Computed values

Q: What does PBE give for cubic perovskite BaRuO3 (Pm-3m)?
A: The magnetic moment per atom is 0.43 μ_B/atom.
As measured, it has a saturation moment per atom of 0.16 μB (3C cubic perovskite).

Q: What does PBEsol give for Nd2CoO4 (Fmmm, orthorhombic) (remark: not the ground state)?
A: The magnetic moment per atom is 0.00 μ_B/atom.